Q: What does DFT-PBE give for Zr2Nb3 [No. 139]?
A: The ΔHf is 0.09 eV per atom.

Task: estimate the DFT (r2SCAN) result for KPtH2 [P4/mmm].
Answer: ΔHf -0.33 eV per atom

Q: What does r²SCAN+rVV10 give for K2GaAlTe4 [P42/mcm]?
A: The ΔHf is -0.90 eV per atom.

Task: estimate the r²SCAN+rVV10 result for Cs3BP2 [P21/c] (no spin).
Answer: ΔHf -0.57 eV per atom

Task: estimate the DFT-PBEsol result for Au5Ga4Sb3 [No. 166].
Answer: ΔHf -0.13 eV per atom

Q: What does DFT (r2SCAN) give for NaPd3H2 [No. 123]?
A: The ΔHf is -0.16 eV per atom.

Q: What does r²SCAN+D4 give for ZnSb2O3Cl2 [No. 155]?
A: The ΔHf is -1.38 eV per atom.

Task: estimate the DFT-PBEsol result for Pd4Cu3Zn [No. 229].
Answer: ΔHf -0.27 eV per atom

Q: What does r²SCAN+rVV10 give for AgScSe2 [P3m1]?
A: The ΔHf is -1.25 eV per atom.

Task: estimate the DFT (r2SCAN) result for Na2PbO3 [No. 12].
Answer: ΔHf -1.49 eV per atom
When Na2PbO3 (phase not stated) is measured, the formation enthalpy is -205 kcal/mol, or -1.48 eV/atom (298 K).

Q: What does hybrid DFT (HSE06) give for wurtzite BP [No. 186]?
A: The ΔHf is -0.48 eV per atom.
In experiments on BP (F-43m), the formation enthalpy is -115.5 kJ/mol, or -0.5984 eV/atom (298 K, fluorine combustion calorimetry).

Q: What does DFT (r2SCAN) give for NaLi4 [I4/m]?
A: The ΔHf is 0.03 eV per atom.

Q: What does DFT (r2SCAN) give for Y3InO [No. 221]?
A: The ΔHf is -1.57 eV per atom.

Q: What does DFT (r2SCAN) give for TiGeO4 [No. 18]?
A: The ΔHf is -2.52 eV per atom.

Q: What does DFT (r2SCAN) give for CuAl4As3Se2 [No. 119]?
A: The ΔHf is -0.67 eV per atom.

Q: What does DFT (r2SCAN) give for LiAlTe2 [No. 33]?
A: The ΔHf is -0.85 eV per atom.

Q: What does DFT (r2SCAN) give for IrZn2 [No. 63]?
A: The ΔHf is -0.29 eV per atom.

Task: estimate the DFT (r2SCAN) result for rock-salt InP [No. 225].
Answer: ΔHf -0.10 eV per atom
In the lab, InP (F-43m) shows a formation enthalpy of -22 kcal/mol.

Task: estimate the DFT (r2SCAN) result for PtInAl [P4/mmm].
Answer: ΔHf -0.77 eV per atom

Task: estimate the DFT (r2SCAN) result for K2NiF6 [No. 225].
Answer: ΔHf -2.50 eV per atom
In experiments on it, the formation enthalpy is -1963 kJ/mol (at 298 K, by solution calorimetry).

Task: estimate the DFT (r2SCAN) result for BaPt2In2 [No. 139].
Answer: ΔHf -0.79 eV per atom

Q: What does DFT (r2SCAN) give for CsSnSb [No. 186]?
A: The ΔHf is -0.44 eV per atom.

Q: What does DFT-PBEsol give for perovskite-type RbNbO3 [Amm2]?
A: The ΔHf is -2.53 eV per atom.

Q: What does r²SCAN+U give for Cr3O4 [I41/amd]?
A: The ΔHf is -2.18 eV per atom.
Experimentally, Cr3O4 (phase not stated) has a formation enthalpy of -1417.5 kJ/mol (298 K).

Q: What does DFT (r2SCAN) give for Sc2IrPd [No. 225]?
A: The ΔHf is -1.04 eV per atom.

Q: What does r²SCAN+rVV10 give for TlSbS2 [No. 8]?
A: The ΔHf is -0.38 eV per atom.

Task: estimate the DFT (r2SCAN) result for Li17Sr6Si7 [No. 225].
Answer: ΔHf -0.29 eV per atom

Q: What does DFT (r2SCAN) give for K2Sn2BiAs [No. 4]?
A: The ΔHf is -0.38 eV per atom.

Q: What does DFT (r2SCAN) give for Dy2AuAl6Si4 [No. 166]?
A: The ΔHf is -0.44 eV per atom.

Task: estimate the r²SCAN+rVV10 result for KB2PO6 [No. 9].
Answer: ΔHf -2.52 eV per atom

Q: What does hybrid DFT (HSE06) give for Tl2HfAs2O6 [No. 166]?
A: The ΔHf is -1.73 eV per atom.

Task: estimate the DFT (r2SCAN) result for SrB4O7 [No. 31].
Answer: ΔHf -2.82 eV per atom
Measurements on it find a formation enthalpy of -3332.6 kJ/mol (orthorhombic, 298 K).